First-principles data

Crystal	Space group	Case	Theory	Remark	Result	lab value
HfTiC2	I41/amd	at the lattice parameters of TiTaC2	PBEsol	-	mean density of states in a window of roughly ±0.2 eV centred on EF 0.140 states/eV per atom	-
hexagonal molybdenum phosphide	-	at 4 gigapascals	PBEsol	without LO-TO splitting	highest Γ-point phonon frequency 423 cm⁻¹	MoP (P-6m2) at ambient pressure: highest zone-centre phonon = 409 cm⁻¹ (single crystal, Raman at room temperature)
HgTe	F-43m	at 4 GPa	PBEsol	-	G_Hill 11.75 GPa; E_Hill 33.17 GPa; C11 70.59 GPa; C12 58.50 GPa; C44 18.29 GPa; Poisson's ratio νH in the Hill approximation 0.412	HgTe (F-43m) at ambient pressure: shear modulus = 14.7 GPa, Young's modulus = 39.4 GPa (290 K, Hill average from single-crystal stiffnesses), C12 = 36.76 GPa (single crystal, 290 K, ultrasonic), Poisson's ratio = 0.344 (isotropic average of measured elastic constants); HgTe (zinc blende, F-43m) at ambient pressure: C44 = 21.1 GPa (300 K); HgTe (zincblende, F-43m) at ambient pressure: C11 = 54.8 GPa (290 K)
InScN2	R3m	(0001) plane strained biaxially by -0.8%	PBEsol on HSE06 bands+SOC	-	electron mobility averaged over all directions at 300 K 704.1 cm²/(V s); 300 K electron mobility averaged within the strain plane 750.1 cm²/(V s); electron mobility perpendicular to the strained plane at 300 K 612.1 cm²/(V s); orientation-averaged mobility of holes at 300 K 25.03 cm²/(V s); hole mobility at 300 K averaged over directions in the strained plane 35.25 cm²/(V s); μh (300 K, perpendicular to the strained plane) 4.599 cm²/(V s)	-
fluorite-type LuH2	Fm-3m	-	PBE+D3(BJ)	-	mean density of states in a window of roughly ±0.2 eV centred on EF 0.192 states/eV per atom; average Fermi velocity 7.216 10⁵ m/s; G_Hill 64.31 GPa; E_Hill 158.0 GPa; C11 157.1 GPa; C12 67.07 GPa	-
antiperovskite PbSr3O	Pm-3m	-	PET-OMAD-S (machine-learned potential)	-	G_Hill 36.41 GPa; E_Hill 85.45 GPa; C11 85.96 GPa; C12 22.44 GPa; C44 39.88 GPa; Poisson's ratio νH in the Hill approximation 0.173	-
O1-lithium titanium disulfide	-	-	PBEsol	-	volume 15 A^3/atom	volume = 16.03 Å³/atom (diffraction)
AlCoCuTi	P4mm	-	PET-OMat-S (machine-learned potential)	-	C44 85.25 GPa; Poisson's ratio νH in the Hill approximation 0.315; longitudinal wave velocity of the polycrystalline aggregate 5.863 km s⁻¹; transverse elastic wave velocity in the polycrystal 3.047 km s⁻¹; elastic Debye temperature θD 430.3 K	-
B2 potassium iodide	-	-	PBEsol	-	volume 38 A^3/atom	KI (Fm-3m): volume = 43.78 Å³/atom (diffraction)
potassium tetrafluoropalladate(II) (K2PdF4)	P4/mmm	-	r2SCAN	doubtful	cell parameter a 6.082 Å	-
AlB2-type zirconium diboride	-	-	PBEsol	-	C33 453.6 GPa; C44 266.2 GPa; Poisson's ratio νH in the Hill approximation 0.134; longitudinal wave velocity of the polycrystalline aggregate 9.631 km s⁻¹; transverse elastic wave velocity in the polycrystal 6.262 km s⁻¹; elastic Debye temperature θD 946.1 K	C33 = 436.1 GPa (single crystal, 300 K), C44 = 247.5 GPa (single crystal, 300 K), Poisson's ratio = 0.135 (single crystal, 300 K, rectangular parallelepiped resonance), Debye temperature = 585 K (calorimetric, low temperature, acoustic modes only convention, low-temperature heat capacity)
cadmium sulphide (CdS)	P63mc	-	PBE+D3	-	me* 0.12 m_0	CdS (phase not stated): electron mass = 0.2 m_e (isotropic)
theta-tantalum nitride	-	-	PET-OMAD-S (machine-learned potential)	-	B0 315 GPa	bulk modulus = 369 GPa (powder, synchrotron XRD in a diamond anvil cell to 41 GPa)
strontium monosilicide (SrSi)	Cmcm	at the lattice parameters of CaSi	PBEsol	-	calculated band gap 0.0 eV	-
boron phosphide (BP)	Fmm2	-	LDA	-	calculated band gap 0.0 eV	BP (zinc blende, F-43m): band gap = 2.0 eV
strontium digermanide (SrGe2)	P6/mmm	-	PBE	-	ΔEf -0.4 eV per atom	-